PET-OMAD-S (machine-learned potential) predicts that TiNiCuAl (space group F-43m) (remark: without LO-TO splitting) has a maximum zone-center phonon frequency (no LO-TO splitting) of 305 cm^-1.
rVV10 predicts that C2F6O3 (space group P-1) (remark: without LO-TO splitting) has a maximum zone-center phonon frequency (no LO-TO splitting) of 1188 cm^-1.
r2SCAN+D3(BJ) gives C4F12P2 (space group P-1) (remark: without LO-TO splitting) a maximum zone-center phonon frequency (no LO-TO splitting) of 1184 cm^-1.
In the lab, unstrained CsBrF6 (R-3) shows a highest zone-centre phonon of 562 cm⁻¹ (powder, Raman). PBEsol gives cesium hexafluorobromate (CsBrF6) (space group R-3m) (in the unit cell of CsClF6) (remark: without LO-TO splitting) a maximum zone-center phonon frequency (no LO-TO splitting) of 558 cm^-1.
r2SCAN predicts that MgWS4 (space group P2/c) ((100)-plane biaxial strain: -4.5%) (remark: without LO-TO splitting) has a maximum zone-center phonon frequency (no LO-TO splitting) of 465 cm^-1.
PET-MAD-S 1.6+D3(BJ) (machine-learned potential) gives K5H4I (space group Immm) (remark: without LO-TO splitting) a maximum zone-center phonon frequency (no LO-TO splitting) of 712 cm^-1.
PBEsol gives TiTaNbRu3 (space group P3m1) (remark: without LO-TO splitting) a maximum zone-center phonon frequency (no LO-TO splitting) of 220 cm^-1.
HSE06 predicts that manganese (Mn) (space group R-3m) (remark: without LO-TO splitting) has a maximum zone-center phonon frequency (no LO-TO splitting) of 277 cm^-1.
r2SCAN predicts that CdZnHg4Se4Te2 (space group Cm) (at 4 GPa) (remark: without LO-TO splitting) has a maximum zone-center phonon frequency (no LO-TO splitting) of 241 cm^-1.
PBEsol predicts that CaLaRhNi (space group Amm2) (remark: without LO-TO splitting) has a maximum zone-center phonon frequency (no LO-TO splitting) of 203 cm^-1.
PBEsol gives NbW4 (space group I4/mmm) (remark: without LO-TO splitting) a maximum zone-center phonon frequency (no LO-TO splitting) of 253 cm^-1.
r2SCAN predicts that RbLiCdO2 (space group C2/m) ((001)-plane biaxial strain: +3%) (remark: without LO-TO splitting) has a maximum zone-center phonon frequency (no LO-TO splitting) of 484 cm^-1.
PBEsol gives Zn2Y2Cu2As3P (space group Cm) (remark: without LO-TO splitting) a maximum zone-center phonon frequency (no LO-TO splitting) of 296 cm^-1.
PBEsol predicts that AuHg2BSe4 (space group I-4) (remark: without LO-TO splitting) has a maximum zone-center phonon frequency (no LO-TO splitting) of 526 cm^-1.
MACE-MPA-0 (machine-learned potential) gives ZnGaAlS2O2 (space group C2) ((001)-plane biaxial strain: -2%) (remark: without LO-TO splitting) a maximum zone-center phonon frequency (no LO-TO splitting) of 695 cm^-1.
r2SCAN gives MgIn2SiN4 (space group I-42m) (remark: without LO-TO splitting) a maximum zone-center phonon frequency (no LO-TO splitting) of 776 cm^-1.
PBEsol gives ScAl2N3 (space group I-4m2) (at 5 GPa) (remark: without LO-TO splitting) a maximum zone-center phonon frequency (no LO-TO splitting) of 766 cm^-1.
r2SCAN predicts that chalcopyrite ZnSiAs2 (space group I-42d) (at 1 GPa) (remark: without LO-TO splitting) has a maximum zone-center phonon frequency (no LO-TO splitting) of 402 cm^-1.
PET-OMat-S (machine-learned potential) predicts that Zr3C2As (space group P63/mmc) (remark: without LO-TO splitting) has a maximum zone-center phonon frequency (no LO-TO splitting) of 560 cm^-1.
Measurements on unstrained GeO2 (rutile-type, P42/mnm) find a highest zone-centre phonon of 873 cm⁻¹ (300 K, micro-Raman spectroscopy). HSE06 gives α-PbO2-type GeO2 (space group Pbcn) (+1.8% shear strain between [001] and [010]) (remark: without LO-TO splitting) a maximum zone-center phonon frequency (no LO-TO splitting) of 835 cm^-1.
r2SCAN predicts that Mg4STe3 (space group Cm) (+1% biaxial strain in the (001) plane) (remark: without LO-TO splitting) has a maximum zone-center phonon frequency (no LO-TO splitting) of 320 cm^-1.
MACE-MPA-0 (machine-learned potential) predicts that Zr3Te (space group P4/mmm) (remark: without LO-TO splitting) has a maximum zone-center phonon frequency (no LO-TO splitting) of 177 cm^-1.
PET-OMAD-S (machine-learned potential) predicts that SnPbGe3Si3 (space group Pm) (remark: without LO-TO splitting) has a maximum zone-center phonon frequency (no LO-TO splitting) of 379 cm^-1.
r2SCAN predicts that ZnZrF6 (space group R-3) (-1.6% uniaxial strain along [0001]) (remark: without LO-TO splitting) has a maximum zone-center phonon frequency (no LO-TO splitting) of 661 cm^-1.